We ran GGA-PBEsol on tetragonal BaGeK2O4 in I-4, No. 82 and found that its lowest optical phonon frequency at Γ (imaginary shown as negative) is 24.80 cm^-1, its orientationally averaged electronic relative permittivity ε_r,∞ is 2.953, its long-wavelength refractive index n_∞ averaged over polarisation directions is 1.718 and its double refraction (n_e − n_o) is 0.005.

When orthorhombic BiCl2CuS in Cmcm, No. 63 is calculated with r²SCAN (remark: doubtful: it includes the strain energy of another functional's geometry), the formation energy per atom is -0.7 eV/atom.

We ran r²SCAN on BaScInSi2 in Cmmm (+2.4% biaxial strain in the (001) plane) and found that its calculated E_gap is 0.0 eV.

When orthorhombic Sb2Se3 in Pnma, No. 62 (+3% strain along the [010] axis, no transverse cell relaxation) is calculated with LDA, the harmonic mean of the directional hole effective masses is 0.370 m_e.

We ran PBE+U on rhombohedral BiMn2O6Y in R3, No. 146 and found that its volume per atom is 13 Å³ per atom.

We ran optB88-vdW on SnSi2O6 in C2 and found that its volume per atom is 14 Å³ per atom.

We ran LDA on orthorhombic BiBrSe in Pnma, No. 62 (+0.8% uniaxial deformation along [100]) and found that its volume per atom is 28 Å³ per atom.

We ran r²SCAN on LaMnAu2 in P4/mmm and found that its near-Fermi-level density of states (DOS, window half-width ≈ 0.2 eV) is 0.559 states/eV per atom, its average v_F is 5.099 10⁵ m/s, its spin polarization near the Fermi level is -17.08 % and its max. atomic spin moment m_s is 4.157 μ_B.

We ran GGA-PBEsol on Ga3AlAs4 in I-42m (+1% uniaxial strain along [100]) and found that its harmonic mean of the directional hole effective masses is 0.107 m_e, its energy difference ΔE with respect to the unstrained lattice is 0.512 meV per atom and its σ (uniaxial, tension positive) is 0.767 GPa.

We ran GGA-PBE on orthorhombic ordered Hf0.5Zr0.5O2 in Pmmn, No. 59 (+1.6% uniaxial deformation along [001]) and found that its volume per atom is 12 Å³ per atom.

When trigonal C3TaTiW in P3m1, No. 156 (-1% biaxial strain parallel to (0001)) is calculated with PET-MAD-S 1.6 (machine-learned potential), the volume per atom is 10 Å³ per atom.

When MnP-type PdSi in Pnma (-0.75% biaxial strain in the (001) plane) is calculated with GGA-PBE, the near-Fermi-level density of states (DOS, window half-width ≈ 0.2 eV) is 0.265 states/eV per atom, the energy difference ΔE with respect to the unstrained lattice is 1.151 meV per atom and the average of the two in-plane principal stresses (tension taken as positive) is -1.623 GPa.

We ran r²SCAN on orthorhombic GeO6Ti2 in C222, No. 21 (remark: doubtful: it includes the strain energy of another functional's geometry) and found that its formation energy per atom is -2.7 eV/atom.

We ran r²SCAN on trigonal CoFeNa2O4 in P-3m1, No. 164 and found that its max. atomic spin moment m_s is 3.993 μ_B.

When a sheet of NbWS4 (+3% biaxial strain in its plane) is calculated with GGA-PBEsol, the near-Fermi-level density of states (DOS, window half-width ≈ 0.2 eV) is 0.403 states/eV per atom, the energy difference ΔE with respect to the unstrained lattice is 25.21 meV per atom and the avg. in-plane σ_2D (tension > 0) is 4.403 N/m.

When monoclinic Br3CrIn in P2_1/c, No. 14 is calculated with GGA-PBE (remark: doubtful: it includes the strain energy of another functional's geometry), the formation energy per atom is -0.7 eV/atom.

When B2 MgSc in Pm-3m is calculated with r²SCAN, the lattice parameter a is 3.598 Å, the ρ_calc is 2.469 g/cm^3, the ⟨d_NN⟩ is 3.116 Å, the smallest first-neighbour distance of scandium is 3.116 Å and the longest Sc bond length in the first coordination shell is 3.116 Å. In the lab, MgSc (Pm-3m) shows a = 3.597 Å (CsCl type, stoichiometric composition).

We ran GGA-PBE on rhombohedral AgO3P in R3m, No. 160 (remark: doubtful: the cell is unstable against strain in DFT) and found that its elastic stiffness coefficient c11 is 10.82 GPa, its elastic stiffness coefficient c12 is 26.67 GPa, its elastic stiffness coefficient c13 is 0.21 GPa, its elastic stiffness coefficient c33 is 18.68 GPa and its elastic stiffness coefficient c44 is -12.92 GPa.

We ran PET-OMat-S (machine-learned potential) on Co6AsP in C2 (-1% biaxial strain in the (010) plane) and found that its energy difference ΔE with respect to the unstrained lattice is 1.747 meV per atom and its average of the two in-plane principal stresses (tension taken as positive) is -2.502 GPa.

When hexagonal ordered Mg0.5Zn0.5O in P-6m2, No. 187 (+1.6% uniaxial deformation along [0001]) is calculated with HSE06@PBE, the calculated E_gap is 3.0 eV. In the lab, Mg0.5Zn0.5O (alloy, P63mc) shows a band gap of 4.5 eV (film).

We ran SevenNet-l3i5 (machine-learned potential) on SiGe in Pmma (at 6 GPa) and found that its lowest optical phonon frequency at Γ (imaginary shown as negative) is 101.6 cm^-1.

We ran GGA-PBE on Lu2Si2O7 in C2/m (+1% biaxial strain in the (001) plane) and found that its longest Si bond length in the first coordination shell is 1.650 Å and its strain along the (001) plane normal is -1.062 %.

We ran revPBE on h-BN (remark: doubtful) and found that its harmonic mean of the directional hole effective masses is 1.012 m_e.

We ran GGA-PBEsol on tetragonal Se3W in P4/ncc, No. 130 and found that its volume per atom is 28 Å³ per atom.

We ran SevenNet-l3i5 (machine-learned potential) on tetragonal Br3Cs2Rb in I4/mmm, No. 139 and found that its formation energy per atom is -1.9 eV/atom.

When tetragonal O6Pb2SnTi in P4/mmm, No. 123 is calculated with GGA-PBE, the formation energy per atom is -1.8 eV/atom.

When Mg3HgS2Se2 in Cm is calculated with PET-OMat-S (machine-learned potential) (remark: without LO-TO splitting), the top zone-centre optical mode is 314 cm^-1.

We ran GGA-PBEsol on cubic Mg7Mn in Fm-3m, No. 225 (remark: not the ground state) and found that its near-Fermi-level density of states (DOS, window half-width ≈ 0.2 eV) is 0.684 states/eV per atom, its spin polarization near the Fermi level is -38.57 % and its max. atomic spin moment m_s is 3.599 μ_B.

When an isolated sheet of BrFeNiP (-1.6% in-plane uniaxial strain perpendicular to the shortest lattice vector) is calculated with GGA-PBEsol (remark: doubtful), the workfunction is 4.8 eV.

When hcp Co in P63/mmc (-1% biaxial strain in the (0001) plane) is calculated with MEAM (force field), the energy difference ΔE with respect to the unstrained lattice is 2.665 meV per atom and the average of the two in-plane principal stresses (tension taken as positive) is -3.943 GPa.

We ran WC on cubic BaO6SrZr2 in Fm-3m, No. 225 and found that its calculated lowest direct bandgap is 3.141 eV.

When triclinic SSeSi in P1, No. 1 (lattice fixed to that of GeSSe) is calculated with HSE06@PBE, the calculated E_gap is 3.6 eV.